Computed values

Formula, Space group, Case, Method, Remark, Result, experiment
tetradymite-type Bi₂Se₂Te, -, -, DFT-HSE06, -, calculated largest energy gap near the Fermi level 1.303 eV; calculated HOMO-LUMO energy gap ΔE_HL 1.303 eV, "Bi2Se2Te (alloy, R-3m): band gap = 0.25 eV (ARPES at 10-80 K)"
CsAlTe2, C2/c, "P substituting for Te, 1 in 24", DFT-HSE06, -, calculated largest energy gap near the Fermi level 1.577 eV; calculated HOMO-LUMO energy gap ΔE_HL 1.262 eV; total spin magnetic moment of the cell 1 Bohr magnetons; largest local spin magnetic moment μ_spin 0.430 Bohr magnetons, -
Cs₂S₂Se, Cmc2₁, "neutral Csᵢ defect, 40 atoms/cell", PBEsol+D3(BJ), -, calculated largest energy gap near the Fermi level 0.984 eV; calculated HOMO-LUMO energy gap ΔE_HL 0.000 eV, -
potassium beryllium oxide (K₂BeO₂), P2₁/c, -, DFT-HSE06, -, calculated largest energy gap near the Fermi level 4.692 eV; calculated HOMO-LUMO energy gap ΔE_HL 4.692 eV, -
Pb7STe6, C2/m, "neutral S interstitial, 42-atom cell", DFT-HSE06, -, calculated largest energy gap near the Fermi level 1.040 eV; calculated HOMO-LUMO energy gap ΔE_HL 1.040 eV, -
LN-type O₃SnZn, -, "Pd_Zn defect, substituted fraction x = 1/8", DFT-HSE06, -, calculated largest energy gap near the Fermi level 1.988 eV; calculated HOMO-LUMO energy gap ΔE_HL 1.988 eV; total spin magnetic moment of the cell 2 Bohr magnetons; largest local spin magnetic moment μ_spin 1.386 Bohr magnetons, undoped O3SnZn (R3c): band gap = 3.4 eV
Pb₇SSe₄Te₂, C2/m, -, DFT-PBEsol, -, calculated largest energy gap near the Fermi level 0.304 eV; calculated HOMO-LUMO energy gap ΔE_HL 0.304 eV, -
CdCl₆KSb, P312, "neutral Hᵢ defect, 27 atoms/cell", DFT-r2SCAN, doubtful, calculated largest energy gap near the Fermi level 1.766 eV, -
silver cadmium indium selenide (AgCdInSe₃), Cm, "Na_Cd defect, substituted fraction x = 1/6", DFT-r2SCAN, -, calculated largest energy gap near the Fermi level 0.377 eV; calculated HOMO-LUMO energy gap ΔE_HL 0.000 eV, -
HfSn3S6Se2, P3m1, -, HSE06+D3(BJ), -, calculated largest energy gap near the Fermi level 1.180 eV; calculated HOMO-LUMO energy gap ΔE_HL 1.180 eV, -
HfPt₂S₃Se₃, P3m1, "neutral V_Se defect (site 1 of 3), 36 atoms/cell", HSE06+D3(BJ), -, calculated largest energy gap near the Fermi level 0.519 eV; calculated HOMO-LUMO energy gap ΔE_HL 0.519 eV, -
AsS₂, P2₁, "Te_S defect (site 6 of 8), 2.08% Te substitution", rVV10, -, calculated largest energy gap near the Fermi level 0.986 eV; calculated HOMO-LUMO energy gap ΔE_HL 0.986 eV, -